DFT results

SCAN run on tetragonal CaCrO₂ (space group P4/mmm), on the lattice of CaCuO2 finished: electronic DOS in a window of about ±0.2 eV centered on the Fermi energy = 0.359 states/eV per atom, ⟨v_F⟩ = 3.006 10⁵ m/s, spin polarisation of the electronic states near the Fermi level = 61.07 %, largest local magnetic moment (spin contribution) = 2.867 μ_B
evGW0@r²SCAN run on monoclinic In₂GaAl₅N₈ (space group Cm) finished: calculated smallest direct gap = 3.532 eV
GGA-PBEsol run on tetragonal AuGa₂PSe₂ (space group I4̄m2) finished: formation energy from the elements = -0.30 eV per atom
r²SCAN run on monoclinic K₂AuCuSe₂ (space group C2/m), -0.75% biaxial strain in the (010) plane finished: volume per atom = 30.9 Å³ per atom
optB88-vdW run on orthorhombic CsSnI₂Br (space group Pmmm) finished: formation energy from the elements = -1.37 eV per atom
PET-OMat-S (machine-learned potential) run on CsRbMnCl4Br2 (space group I-4m2) finished: compression modulus = 9 GPa
HSE06+D3 run on C2ClNO (space group P-1), at 1.5 GPa finished: calculated smallest direct gap = 4.896 eV
GGA-PBEsol run on Ti3Ru (space group Immm) finished: formation energy from the elements = -0.41 eV per atom
HSE run on tetragonal HfPdCu (space group I4mm), -1.5% biaxial strain in the (110) plane finished: volume per atom = 15.8 Å³ per atom
EAM (force field) run on orthorhombic TaW₃Cu₂ (space group Cmmm) (remark: doubtful: it relaxed to a cell whose proportions differ from the given one's by over 8%) finished: volume per atom = 15.4 Å³ per atom
GLLB-SC run on demicheleite-(Br) (bismuth sulfide bromide), +3.6% biaxial strain in the (010) plane, other dimensions held finished: calculated bandgap energy = 3.55 eV [expt.: unstrained BiSBr (Pnma): band gap = 1.95 eV (experimental value quoted from Springer Materials)]
r²SCAN+D3(BJ) run on trigonal ordered Hf₀.₂Ti₀.₈S₂ (space group P3̄m1), -3% biaxial strain in the (0001) plane finished: strain along the (0001) plane normal = 1.262 %
rev-vdW-DF2 run on Hf2NbS5Te (space group Cm), -1% uniaxial strain along [100] finished: volume per atom = 22.2 Å³ per atom
B1WC run on cubic BeTiIrAl (space group F4̄3m) finished: calculated bandgap energy = 1.56 eV
MS0 run on monoclinic MnGeSe₄ (space group C2/m) finished: electronic DOS in a window of about ±0.2 eV centered on the Fermi energy = 0.227 states/eV per atom, spin polarisation of the electronic states near the Fermi level = 10.28 %, largest local magnetic moment (spin contribution) = 3.059 μ_B
PBEsol+D3(BJ) run on rhombohedral ordered GaTe₀.₅S₀.₅ (space group R3m), -2% uniaxial strain along [1-100] finished: elastic strain energy = 2.554 meV per atom, tension-positive uniaxial stress = -1.616 GPa
PET-OMat-S (machine-learned potential) run on monoclinic Ga₅Al₃Sb₅As₃ (space group Pm) finished: compression modulus = 47 GPa
DFT-LDA run on InS (space group P-3m1) finished: calculated bandgap energy = 0.57 eV [expt.: InS (β, orthorhombic, Pnnm): band gap = 2.07 eV (indirect)]
PET-OMat-S (machine-learned potential) run on rhombohedral MgZn₃STe₃ (space group R3m) finished: compression modulus = 43 GPa
r²SCAN+rVV10 run on tetragonal PdIn₂ (space group I4/mcm) finished: calculated bandgap energy = 0.00 eV
r²SCAN run on hexagonal Na₂AgCuTe₂ (space group P6̄m2) finished: formation energy from the elements = -0.59 eV per atom
TM run on monoclinic HfW₂Sn (space group P2₁/m) finished: formation energy from the elements = -0.05 eV per atom
r²SCAN run on orthorhombic Ga₂Sn₄BiAs (space group Aem2), +3.6% biaxial strain in the (001) plane finished: unit cell dimension a = 9.277 Å, cell parameter along the b axis = 9.225 Å, c lattice constant = 12.18 Å, mass per unit volume = 5.725 g cm⁻³, average distance from each atom to its closest neighbor = 2.725 Å, d_min(Ga–first shell) = 2.662 Å
r²SCAN+rVV10 run on W2AuSe4 (space group Fd-3m) (remark: doubtful: the cells may be in different spin or electronic states, so their differences needn't come from the stated change) finished: electronic DOS in a window of about ±0.4 eV centered on the Fermi energy = 0.899 states/eV per atom
GGA-PBEsol run on cubic TaNiCo₄ (space group F4̄3m) finished: formation energy from the elements = -0.11 eV per atom
DFT-LDA run on orthorhombic PdGe₄ (space group Ccce) (remark: doubtful) finished: electronic DOS in a window of about ±0.2 eV centered on the Fermi energy = 0.324 states/eV per atom
HSE06+D3(BJ) run on monoclinic AsSb₃S₃Te₃ (space group Pm) finished: calculated smallest direct gap = 0.554 eV
rMS-RPBEl run on inverse Heusler Fe₂CoGe, +2% uniaxial strain along [001] finished: electronic DOS in a window of about ±0.2 eV centered on the Fermi energy = 0.434 states/eV per atom, ⟨v_F⟩ = 4.006 10⁵ m/s, spin polarisation of the electronic states near the Fermi level = 34.62 %, largest local magnetic moment (spin contribution) = 2.705 μ_B
PBEsol+D3(BJ) run on hexagonal GePBr (space group P6₃mc), at 2 GPa finished: volume per atom = 20.4 Å³ per atom
rev-vdW-DF2 run on monoclinic NbPt₂Se₄Te₂ (space group Cm), +0.5% uniaxial strain along [010] finished: electronic DOS in a window of about ±0.2 eV centered on the Fermi energy = 0.479 states/eV per atom, elastic strain energy = 0.168 meV per atom, tension-positive uniaxial stress = 0.429 GPa
GGA-PBEsol run on Y2Sb (space group P4/nmm) finished: formation energy from the elements = -0.89 eV per atom
r²SCAN run on orthorhombic CaCePd₂As₂ (space group Pmma), -2.4% uniaxial strain along [001], other dimensions held finished: electronic DOS in a window of about ±0.4 eV centered on the Fermi energy = 0.526 states/eV per atom, spin polarisation of the electronic states near the Fermi level = 43.47 %, largest local magnetic moment (spin contribution) = 0.727 μ_B